DFT results

MS1 run on SrMg4Ge3 [P4/mmm] finished: volume = 22.8 Å³/atom
MACE-MPA-0 (machine-learned potential) run on MnNi2Pt9 [P-3m1] finished: volume = 14.8 Å³/atom
vdW-DF-cx run on HRhS2 [Pmn2_1, orthorhombic], +1% biaxial strain in the (010) plane finished: volume = 15.7 Å³/atom
GGA-PBEsol run on TiMnAlGa [I4/mmm, tetragonal] finished: volume = 14.0 Å³/atom
MACE-MPA-0 (machine-learned potential) run on MoSi5C6 [P3m1, trigonal] finished: volume = 10.9 Å³/atom
GGA-PBEsol run on LiTcF6 [Fm-3m, cubic] finished: volume = 14.6 Å³/atom
HSE06+D3(BJ) run on BiN2F5 [Immm, orthorhombic] finished: volume = 18.3 Å³/atom
vdW-DF2 run on V2GeC [P63/mmc] finished: volume = 12.8 Å³/atom
GGA-PBEsol run on Ti2WSi2 [P4/mbm, tetragonal] finished: volume = 14.4 Å³/atom
vdW-DF3-opt2 run on scandium orthoaluminate [R3c, rhombohedral] finished: volume = 9.9 Å³/atom; vs observed: ScAlO3 (Pnma): volume 9.30 Å³/atom (diffraction)
PET-OMAD-S (machine-learned potential) run on Pb7ZnTe8 [Pmmm, orthorhombic] finished: volume = 32.1 Å³/atom
LAK run on TiPtRu2 [P4/mmm, tetragonal] finished: volume = 14.8 Å³/atom